Task: estimate the WC+SOC result for AlNb in #65.
Answer: density of states within about 0.2 eV of the Fermi level 0.461 states/eV per atom and mean Fermi velocity 5.471 10⁵ m/s

Q: What does DFT (LDA) give for AuPt2Mg3 in #123 (+1.5% (110) biaxial strain)?
A: The density of states within about 0.2 eV of the Fermi level is 0.250 states/eV per atom.

Q: What does DFT-PBEsol give for BaMg3La2 in P4/mmm (remark: without LO-TO splitting)?
A: The highest zone-center phonon is 202 cm-1.

Q: What does hybrid DFT (HSE06) give for HgKCsTe in #216?
A: The calculated band gap is 2.58 eV.

Task: estimate the PET-OMat-S (machine-learned potential) result for MoMn2 in #139.
Answer: bulk modulus 165 GPa

Task: estimate the HISS result for SrCaMgAs2 in Cmc21.
Answer: electron effective mass 0.33 m_e

Task: estimate the DFT-PBEsol result for Be4Si3CN8 in #5.
Answer: hole mass (harmonic mean over directions) 1.242 m_e, shear modulus (Hill average) 155.0 GPa, Young's modulus (Hill average) 382.0 GPa, highest zone-centre vibration of the computed cell 1023 cm⁻¹, Poisson's ratio (Hill average) 0.232 and longitudinal speed of sound in a polycrystal 11.89 km/s

Q: What does r2SCAN+D3(BJ)-ATM give for ScPd4CuGa2 in P4/mmm?
A: The density of states within about 0.2 eV of the Fermi level is 0.452 states/eV per atom.

Q: What does hybrid DFT (HSE06) give for Sr2BN2Cl in #166?
A: The calculated smallest direct gap is 3.921 eV.

Task: estimate the PET-OMat-S (machine-learned potential) result for Cu2MgSiTe4 in #121.
Answer: bulk modulus 48 GPa

Q: What does SevenNet-l3i5 (machine-learned potential) give for SnMgAsSb in #160?
A: The shear modulus (Hill average) is 10.35 GPa, the Young's modulus (Hill average) is 28.36 GPa, the elastic constant C11 is 59.86 GPa, the elastic constant C12 is 33.05 GPa, the elastic constant C13 is 22.61 GPa and the elastic constant C33 is 54.12 GPa.

Q: What does HISS give for WSTe in #160 (+2% (0001) biaxial strain)?
A: The calculated band gap is 0.62 eV.

Q: What does AM05 give for Mg3ZnSeTe3 in #25?
A: The formation energy is -0.76 eV/atom.

Q: What does PET-MAD-S 1.6 (machine-learned potential) give for Ag2Bi2SeSF4 in Amm2?
A: The volume is 20.6 Å³/atom.

Q: What does DFT-PBEsol give for Zn2AcPN4 in #121 (+0.75% (100) biaxial strain)?
A: The lowest optical phonon at the zone centre (negative if imaginary) is 143.4 cm⁻¹, the mean electronic relative permittivity is 6.779 and the long-wavelength refractive index (mean over directions) is 2.603.

Task: estimate the PET-OMat-S (machine-learned potential) result for chalcopyrite CdGeP2 in I-42d (+1% biaxial strain in the (001) plane) (remark: without LO-TO splitting).
Answer: highest zone-center phonon 361 cm-1

As measured, GaP (P63mc) has a band gap of 2.19 eV (nanostructure, film, 10 K, photoluminescence excitation).
Q: What does M06-SX give for wurtzite GaP in P63mc (-0.75% biaxial strain in the (10-10) plane)?
A: The calculated smallest direct gap is 2.254 eV.

Q: What does r2SCAN+D3(BJ) give for TiFr2Cl6 in #225?
A: The volume is 31.0 Å³/atom.

Q: What does optB88-vdW give for Sc2InGaN4 in P3m1?
A: The volume is 14.1 Å³/atom.

Task: estimate the r2SCAN+rVV10 result for ReTa5 in #123.
Answer: volume 17.2 Å³/atom

In the lab, ZnCu2GeSe4 (I-4) shows a band gap of 1.38 eV (powder, diffuse reflectance).
Q: What does DFT (r2SCAN) give for kesterite-type ZnCu2GeSe4?
A: The calculated band gap is 0.31 eV.

Q: What does DFT (r2SCAN) give for Au3VTe4 in P-43m (on the lattice of Ag3VTe4)?
A: The lowest optical phonon at the zone centre (negative if imaginary) is 34.79 cm⁻¹.

Q: What does hybrid DFT (HSE06) give for SiGe in #44?
A: The calculated smallest direct gap is 1.672 eV.

Q: What does DFT (r2SCAN) give for CaScAu2Ga2 in P-3m1 (at 8 GPa)?
A: The lattice constant a is 4.397 Å, the lattice constant c is 6.579 Å, the density is 9.321 g/cm³, the mean distance to the nearest neighbour is 2.700 Å, the shortest distance from Sc to its first shell of neighbours is 2.911 Å and the longest distance from Sc to its first shell of neighbours is 2.923 Å.